{"compound": "Ni2ZrTe4", "space_group": "P-3m1", "method": "r2SCAN+rVV10", "volume [Å³ per atom]": 22.0}
{"compound": "BiNiSe", "space_group": "P213", "method": "r2SCAN+rVV10", "volume [Å³ per atom]": 19.7}
{"compound": "Ni2RhZn2", "space_group": "Cmmm", "method": "r²SCAN", "volume [Å³ per atom]": 12.2}
{"compound": "Pd2SBr2", "space_group": "I41/amd", "method": "PBEsol", "volume [Å³ per atom]": 28.7}
{"compound": "zinc-blende gallium monophosphide", "method": "r2SCAN+rVV10", "volume [Å³ per atom]": 20.1, "experiment": "volume 20.24 Å³/atom (diffraction)"}
{"compound": "Er2Ru2Pb", "space_group": "Cmmm", "method": "PBEsol", "volume [Å³ per atom]": 21.9}
{"compound": "K2ThF6", "space_group": "P-62m", "method": "r²SCAN", "volume [Å³ per atom]": 15.8}
{"compound": "CsWPt5Tl2", "space_group": "P4/mmm", "method": "r2SCAN+rVV10", "volume [Å³ per atom]": 22.6}
{"compound": "AuO", "space_group": "C2/m", "method": "r²SCAN", "volume [Å³ per atom]": 15.9}
{"compound": "Ca2ScP2I", "space_group": "P-3m1", "method": "r²SCAN", "volume [Å³ per atom]": 25.4}
{"compound": "Bi2MgGeO6", "space_group": "R3", "method": "r²SCAN", "volume [Å³ per atom]": 12.1}
{"compound": "calcium carbodiimide", "space_group": "R-3m", "method": "HSE06", "volume [Å³ per atom]": 14.6, "experiment": "volume 14.54 Å³/atom (diffraction)"}